| Crystal | Space group | Theory | Remark | Volume [A^3/atom] | measured |
|---|---|---|---|---|---|
| Sn2GeSi | P-4m2 | DFT (LDA) | - | 27.4 | - |
| beryllium magnesium selenide BeMgSe2 | I-42d | PET-OMAD-S (machine-learned potential) | - | 21.0 | - |
| silver indium telluride AgInTe2 | R3m | PET-MAD-S 1.6 (machine-learned potential) | - | 34.1 | AgInTe2 (I-42d): volume = 33.02 Å³/atom (diffraction) |
| S | Cmme | rVV10 | doubtful: it relaxed to a cell whose proportions differ from the given one's by over 8% | 24.5 | S (Fddd): volume = 25.78 Å³/atom (diffraction) |
| strontium gallium silicide SrGaSi | P-6m2 | r2SCAN+D3(BJ) | - | 23.5 | - |
| intermetallic SrNiMnZn | R3m | hybrid DFT (HSE06) | - | 22.7 | - |
| sodium lithium bismuth bromide NaLi2BiBr6 | R3 | DFT (PBEsol) | - | 27.3 | - |
| cesium rubidium tungsten fluoride Cs2RbWF6 | Fm-3m | r2SCAN-L | - | 20.6 | - |